Calculated properties

According to DFT-LDA, Ge2Pb3C3Sn2 (#160) has a lattice constant a of 3.597 Å, a lattice constant c of 56.37 Å, a density of 8.206 g/cm³ and a mean distance to the nearest neighbour of 2.360 Å. According to r²SCAN, SrCaCd4Sb4 (#12) has a lattice constant a of 17.53 Å, a lattice constant b of 4.720 Å, a lattice constant c of 8.162 Å, a density of 5.912 g/cm³, a mean distance to the nearest neighbour of 2.964 Å and a β of the conventional cell of 117.7 °. According to GGA-PBEsol, TiNb2N3 (P4/mmm) has a lattice constant a of 3.062 Å, a lattice constant c of 12.97 Å, a density of 7.527 g/cm³, a mean distance to the nearest neighbour of 2.140 Å, a shortest distance from Ti to its first shell of neighbours of 2.127 Å and a longest distance from Ti to its first shell of neighbours of 2.166 Å. At the PBE+D3(BJ) level, MgHgI4 (#115) (biaxially strained by +0.75% in the (001) plane) shows a lattice constant a of 4.387 Å, a lattice constant c of 12.48 Å, a density of 5.063 g/cm³, a mean distance to the nearest neighbour of 2.792 Å, a shortest distance from I to its first shell of neighbours of 2.748 Å and a longest distance from I to its first shell of neighbours of 2.835 Å. According to GGA-PBEsol, a sheet of ZrNBr has a lattice constant a of 3.616 Å, a mean distance to the nearest neighbour of 2.376 Å, a height between the outermost atoms of 6.505 Å, a shortest distance from Zr to its first shell of neighbours of 2.131 Å and a longest distance from Zr to its first shell of neighbours of 2.150 Å. According to GGA-PBE, Hf3V2Ga3 (#193) has a lattice constant a of 7.781 Å and a lattice constant c of 5.254 Å. According to GGA-PBEsol, LaYO3 (#156) (-0.75% axial strain in the [0001] direction) has a lattice constant a of 3.786 Å, a lattice constant c of 5.868 Å, a density of 6.287 g/cm³, a mean distance to the nearest neighbour of 2.302 Å, a shortest distance from La to its first shell of neighbours of 2.327 Å and a longest distance from La to its first shell of neighbours of 2.579 Å. According to GGA-PBE, TiTa3NbC5 (#44) (+0.75% axial strain in the [001] direction) has a lattice constant a of 3.147 Å, a lattice constant b of 4.440 Å, a lattice constant c of 15.87 Å, a density of 11.14 g/cm³, a mean distance to the nearest neighbour of 2.215 Å and a shortest distance from Ta to its first shell of neighbours of 2.215 Å. According to GGA-PBEsol, InAlSb2 (P-4m2) (+0.8% uniaxial strain along [001]) has a lattice constant a of 4.461 Å, a lattice constant c of 6.352 Å, a density of 5.062 g/cm³, a mean distance to the nearest neighbour of 2.710 Å, a shortest distance from Al to its first shell of neighbours of 2.681 Å and a longest distance from Al to its first shell of neighbours of 2.681 Å. At the rev-vdW-DF2 level, CrSBr (#59) shows a lattice constant a of 3.522 Å, a lattice constant b of 4.708 Å, a lattice constant c of 7.978 Å, a density of 4.116 g/cm³ and a mean distance to the nearest neighbour of 2.422 Å. In experiments on it, a = 3.5, b = 4.78 Å (FeOCl-type layered, powder, X-ray pair distribution function refinement, on the paper's own axes) and the density is 4.148 g/cm³ (single crystal, 100 K, X-ray density, single-crystal X-ray diffraction). At the GGA-PBEsol level, Cu4MgPb (P-6m2) (at 10 GPa) shows a lattice constant a of 4.306 Å, a lattice constant c of 5.156 Å, a density of 9.740 g/cm³, a mean distance to the nearest neighbour of 2.469 Å and a mean distance from the Cu site to its first shell of neighbours of 2.728 Å. According to GGA-PBEsol, LuYNi2In (#38) has a lattice constant a of 3.583 Å, a lattice constant b of 3.822 Å, a lattice constant c of 13.98 Å, a density of 8.608 g/cm³, a mean distance to the nearest neighbour of 2.599 Å and a shortest distance from Lu to its first shell of neighbours of 2.736 Å. According to GGA-PBEsol, CoNi2Cu2 (#160) (under an applied pressure of 10 GPa) has a lattice constant a of 2.431 Å, a lattice constant c of 30.03 Å, a density of 9.831 g/cm³, a mean distance to the nearest neighbour of 2.415 Å, a shortest distance from Co to its first shell of neighbours of 2.390 Å and a longest distance from Co to its first shell of neighbours of 2.476 Å. At the GGA-PBE level, Na4AlVO6 (#22) shows a lattice constant a of 6.383 Å, a lattice constant b of 8.828 Å, a lattice constant c of 18.07 Å, a density of 3.469 g/cm³ and a mean distance to the nearest neighbour of 2.022 Å. At the GGA-PBEsol level, PtPdNi2Ge4 (Pm) (+1.5% biaxial strain in the (001) plane) shows a lattice constant a of 5.602 Å, a lattice constant b of 3.619 Å, a lattice constant c of 5.854 Å, a density of 9.926 g/cm³, a mean distance to the nearest neighbour of 2.418 Å and a shortest distance from Pt to its first shell of neighbours of 2.417 Å. At the GGA-PBE level, FeNi2TeO6 (R3) (+1% biaxial strain in the (0001) plane) (remark: not the ground state) shows a lattice constant a of 5.281 Å, a lattice constant c of 13.78 Å, a density of 5.937 g/cm³, a mean distance to the nearest neighbour of 2.026 Å, a shortest distance from Fe to its first shell of neighbours of 1.998 Å and a longest distance from Fe to its first shell of neighbours of 2.214 Å.